How well do first-principles methods describe Sr2H3I (P-3m1)?

### Lattice constant a
| source | value | notes |
|---|---|---|
| DFT-PBE | 4.248 Å | calculated |
| DFT-r2SCAN | 4.24 Å | calculated |
| experiment | 4.26 Å | - |

### Lattice constant c
| source | value | notes |
|---|---|---|
| DFT-r2SCAN | 7.675 Å | calculated |
| DFT-PBE | 7.717 Å | calculated |
| experiment | 7.749 Å | - |